Simulation summary

crystal, space group, case, measured, functional, remark, result
L12 TaIr3, #221, -, volume = 14.70 Å³/atom (diffraction), MACE-MPA-0 (machine-learned potential), -, atomic volume 15 Å³/atom
Al2Cu, Cmcm, -, -, PBE, -, D(E) averaged from about 0.4 eV below to about 0.4 eV above E_F 0.343 states/eV per atom
Cs2TiF6, P-3m1, -, -, PBEsol, -, maximum phonon frequency at Γ (simulation cell) 577.3 1/cm
CdZn2Te3, #156, "arsenic-for-tellurium substitution (next to 1 Cd and 3 Zn), 16.7% As doping", -, SCAN, -, computed E_gap (HOMO-LUMO) 0.000 eV
VWN2, #44, -, -, PBEsol, -, D(E) averaged from about 0.2 eV below to about 0.2 eV above E_F 0.492 states/eV per atom; Fermi velocity averaged over the Fermi surface 4.104 10⁵ m/s; G_VRH 250.7 GPa; polycrystalline Young's modulus (Hill) 618.2 GPa; ν_H 0.233; longitudinal sound speed in the polycrystalline material 7.806 km/s
BiSbSeTe2, -, "lead-for-bismuth substitution in a sheet, 1 out of 4", -, SevenNet-0 (machine-learned potential), -, substitution energy E_sub 0.0 eV
Ti2GeO6, #21, -, -, rigid-ion Morse (force field), -, atomic volume 18 Å³/atom
Pd2PtCo3O6 (100), #12, 4.9 Å thick, -, PBEsol, -, D(E) averaged from about 0.2 eV below to about 0.2 eV above E_F 1.083 states/eV per atom
ZrTi2N3, #139, "neutral missing titanium atom, pure-element reservoirs, 30-atom supercell", -, BLYP, doubtful: it includes the strain energy of another functional's geometry, defect formation energy 1.8 eV
Hf2ZrSnSe8, -, sheet, -, PBEsol, -, formation energy per atom -1.0 eV/atom
KNa2AuO2, #58, -, -, r2SCAN, -, computed maximum gap around the Fermi energy 2.407 eV; computed E_gap (HOMO-LUMO) 2.407 eV
YInN2, #123, -, -, RPBE, doubtful: it includes the strain energy of another functional's geometry, formation energy per atom -0.5 eV/atom
ZnSnCTe, R3m, "(11-20) surface, 3.8 Å film", -, PBEsol, -, conduction band minimum below the vacuum level 4.4 eV
In2GaAlO6, R3, "neutral Ga vacancy, 40-atom cell", -, PBE, -, mean outward displacement of first-shell atoms from the defect site 0.224 Å; maximum displacement of a host atom from its unrelaxed position 0.343 Å
BiSbTe3, #160, "neutral missing bismuth atom, pure-element reservoirs, 35-atom supercell", -, PBE+D3, doubtful: it includes the strain energy of another functional's geometry, defect formation energy 1.6 eV
LiBeIrCu, F-43m, "Ag substituting for Cu, 1 in 8", -, PET-OMAD-S (machine-learned potential), -, substitution energy E_sub 0.4 eV
B27 TiSi, -, "neutral silicon self-interstitial, calculated in a cell of 32 atoms", -, r2SCAN, -, D(E) averaged from about 0.4 eV below to about 0.4 eV above E_F 0.428 states/eV per atom
NiClI, #160, -, -, SCAN, doubtful: it includes the strain energy of another functional's geometry, formation energy per atom -0.8 eV/atom
MgAgAs-type TiPtGe, -, "neutral missing platinum atom, pure-element reservoirs, 24-atom supercell", -, PET-MAD-S 1.6 (machine-learned potential), -, defect formation energy 3.5 eV
BaLi2GeSe4, I-42m, -, -, PBEsol, doubtful, static k value 10
monoclinic Sc2O3, -, "neutral missing oxygen atom (site 1 of 5), 45-atom supercell, Sc-rich conditions", -, PBE, -, defect formation energy 0.3 eV
InAlPSb, #160, "neutral missing phosphorus atom, calculated in a cell of 28 atoms", -, B3LYP, "doubtful: the step to a band edge, which was taken from another method's bands, may not hold here", computed maximum gap around the Fermi energy 0.518 eV; computed E_gap (HOMO-LUMO) 0.518 eV
HfTiS4, #164, "niobium-for-titanium substitution, 1 out of 4", -, r²SCAN+D3(BJ), -, unit-cell parameter a 3.517 Å; unit-cell parameter c 11.59 Å; average distance from the dopant site to its 6 nearest neighbors 2.479 Å; lattice volume change on a per-atom basis 0.089 %
Al3NPAs, P3m1, -, -, PET-OMAD-S+D3(BJ) (machine-learned potential), -, lowest Γ-point phonon frequency excluding acoustic modes (imaginary reported as negative) 73.39 1/cm